| Crystal | Symmetry | System | Functional | Remark | Result | measured |
|---|---|---|---|---|---|---|
| ordered Mg2Ge0.5Si0.5 | R-3m | - | the study of doping limits (r²SCAN, against HSE06's band edges) | - | n-type doping limit below the conduction-band bottom -0.61 eV; p-type doping limit above the valence-band top -0.40 eV | - |
| As1 Se3 Tl1 | P2_1 | - | hybrid DFT (HSE06) | - | calculated least direct gap 1.73 eV | - |
| Al1 Cs2 Na1 P2 | Ibam | - | G₀W₀@r²SCAN | - | calculated band gap by G0W0 2.71 eV | - |
| Ga2 Mg2 S2 Se3 | P-3m1 | - | hybrid DFT (HSE06) | - | calculated band gap 1.55 eV | - |
| Cd1 Mn1 O6 Te1(0001) surface | P312 | - | r²SCAN+U | may be polar | surface energy 1.70 J/m² | - |
| BaCaGdBiO6 | P-1 | (1-11) surface | DFT (r2SCAN) | - | surface energy 1.02 J/m² | - |
| C5H8O5N2 | P-1 | - | r²SCAN+rVV10 | - | volume 8.4 Å³ per atom | volume = 8.94 Å³/atom (294 K, diffraction) |
| Ga1 La2 Rh3 | R-3m | - | DFT (r2SCAN) | - | bulk modulus 121 GPa | - |
| Al1 B2 O6 Sc1 | R-3 | - | DFT (r2SCAN) | - | formation energy -3.12 eV per atom | - |
| Cd8 Tc1 Te12 Zn3 | P1 | - | r²SCAN+rVV10 | - | bulk modulus 45 GPa | - |
| As1 Sc1 Te3 | P2_1/m | - | r²SCAN+rVV10 | - | bulk modulus 30 GPa | - |
| CuAu-ordered Ga0.5Al0.5As | - | - | r²SCAN+rVV10 | - | elongation of the equilibrium shape 1; flatness of the equilibrium shape 1.01; share of the equilibrium shape on its main form of face 62 %; mean surface energy of the equilibrium shape 0.93 J/m²; formation energy of a 5 nm particle -0.348 eV per atom; sphericity of the equilibrium shape 0.92 | - |
| aluminium chloride | C2/m | - | DFT (r2SCAN) | - | bulk modulus 17 GPa | - |
| Ag2 Cd1 Se3 Si1 Te1 | Cm | - | DD-RSH-CAM with spin-orbit coupling | - | calculated excess of the least direct gap over the band gap by DD-RSH-CAM 0.02 eV | - |
| Cu1 Na1 Te2 | P4/nmm | - | DFT (r2SCAN) | - | shear modulus 10 GPa; Young's modulus 28 GPa | - |
| In3 N4 Y1 | Cm | - | DFT (r2SCAN) | - | formation energy -0.47 eV per atom | - |
| Cu1 Ga3 Tm1 | I4mm | - | DFT (r2SCAN) | - | density 8.56 g/cm³; energy above competing phases -12 meV/atom; states at Fermi level 0.16 per eV per atom | - |
| CaZnGa3 | I4mm | - | DFT (r2SCAN) | - | density 5.47 g/cm³; energy above competing phases 14 meV/atom; cohesive energy 2.84 eV/atom; states at Fermi level 0.18 per eV per atom | - |
| Cd1 P4 Si2 Zn1 | I-4 | In_{Si} defect | the study of a defect (r²SCAN, along one configuration coordinate) | - | width of the defect's emission band at half its height, at 300 K 0.16 eV | - |
| Ta11Pt4 | P42/mnm | (211) surface | DFT (r2SCAN) | - | surface energy 2.93 J/m² | - |
| cadmium diphosphide | Pna2_1 | - | DFT (r2SCAN) | - | magnetic moment 0.00 μB per atom | - |
| rock salt yttrium bismuthide | - | - | DFT (PBEsol) | - | shear modulus 33 GPa; Young's modulus 84 GPa | - |
| scandium(III) telluride | P3m1 | - | r²SCAN+rVV10 | - | magnetic moment 0.00 μB per atom | - |
| Br2 F1 Ho1 | P6_3/mmc | - | HSE06+D3 | - | volume 22.6 Å³ per atom | - |